We ran HSE on NaBaHO (F-43m) and found that its theoretical electronic band gap is 3.60 eV.
We ran HSE on NaLaSiO4 (Pnma) and found that its theoretical electronic band gap is 5.64 eV.
When La6GeTe7 (P2_1) is calculated with HSE, the theoretical electronic band gap is 0.69 eV.
We ran r²SCANh on pseudobrookite MgTi2O5 and found that its theoretical electronic band gap is 4.19 eV. In experiments on it, the band gap is 3.4 eV (pseudobrookite).
When ScZn (Pm-3m) is calculated with r²SCAN, the theoretical electronic band gap is 0.00 eV.
We ran DD-r²SCANH with spin-orbit coupling on Mg3RuI8 (P6_3mc) and found that its theoretical electronic band gap is 3.47 eV.
When Li18Cd11Sn9AsHS39 (P1) is calculated with HSE, the theoretical electronic band gap is 2.75 eV.
We ran r²SCAN on SrCa2Ni3Ir3 (C2) and found that its theoretical electronic band gap is 0.00 eV.
When K2ZnZrSe3S (Cm) is calculated with DD-r²SCANH with spin-orbit coupling, the theoretical electronic band gap is 1.81 eV.
We ran r²SCAN+rVV10 on Li3Sb(OH)6Cl2 (C2) and found that its theoretical electronic band gap is 4.83 eV.
When Al2N3H3 (Cmc21) is calculated with HSE, the theoretical electronic band gap is 4.92 eV.
We ran HSE on CaCu2O4 (Pbcm) and found that its theoretical electronic band gap is 2.24 eV.
When Tl2ZnO4 (Fd-3m) is calculated with HSE, the theoretical electronic band gap is 1.11 eV.
When Li28Zr17N32 (Cm) is calculated with HSE, the theoretical electronic band gap is 2.24 eV.
When AuP5O13 (Cc) is calculated with HSE, the theoretical electronic band gap is 2.96 eV.
When Na2Sn2O3 (I2_13) is calculated with r²SCAN+rVV10, the theoretical electronic band gap is 0.26 eV.
We ran HSE on Gd2Pd2O7 (Fd-3m) and found that its theoretical electronic band gap is 2.47 eV.
We ran HSE on ZnCl2 (I-42d) and found that its theoretical electronic band gap is 5.70 eV.
We ran r²SCAN+rVV10 on BaCd4Al12Se9S12 (Cm) and found that its theoretical electronic band gap is 2.24 eV.
When Er3Cu3Sb4 (I-43d) is calculated with HSE (remark: 4f levels left out), the theoretical electronic band gap is 0.66 eV.
We ran HSE on Ba2AlTaO6 (P-3m1) and found that its theoretical electronic band gap is 5.00 eV.
When RaYZn7Sc15O32 (R3m) is calculated with r²SCANh, the theoretical electronic band gap is 4.88 eV.
We ran r²SCAN on Zr3C (R-3m) and found that its theoretical electronic band gap is 0.00 eV.
When Ba10(O2)(PO4)6 (P-1) is calculated with DD-r²SCANH with spin-orbit coupling, the theoretical electronic band gap is 6.28 eV.
When Li7Sr8Mg3Ga8Al14N31 (P1) is calculated with HSE, the theoretical electronic band gap is 3.48 eV.
When CrHf2N4 (Pnma) is calculated with r²SCAN, the theoretical electronic band gap is 0.00 eV.
We ran r²SCAN on NaHf4N5 (Immm) and found that its theoretical electronic band gap is 0.00 eV.
When Ac2SbN (P4/nmm) is calculated with HSE, the theoretical electronic band gap is 0.37 eV.
We ran r²SCAN+U on Ca5V3O13 (P-1) and found that its theoretical electronic band gap is 2.00 eV.
We ran HSE on LuZn8Co15S32 (R-3m) and found that its theoretical electronic band gap is 1.61 eV.
When CoSi3P3 (Cm) is calculated with DD-r²SCANH, the theoretical electronic band gap is 1.15 eV. Measurements on CoSi3P3 (P21) find a band gap of 1.46 eV (powder, diffuse reflectance).
When HfCl2 (R3m) is calculated with HSE, the theoretical electronic band gap is 1.42 eV.